At the r²SCAN+U level, Sr4Fe3MoO12 (space group C2/m) shows a max. atomic moment of 3.94 Bohr magnetons.

According to r2SCAN meta-GGA, NaCrTe2 (space group P-3m1, no. 164) (remark: the magnetic order is undecided) has a max. atomic moment of 3.22 Bohr magnetons, a magnetization of 0.00 T and an energy gain of the FM state over the most stable alternative spin configuration of -0.6 meV per magnetic atom. When NaCrTe2 (P-3m1) is measured, the saturation moment per atom is 0.65 μB (single crystal, in a saturating field, 2 K, SQUID magnetometry).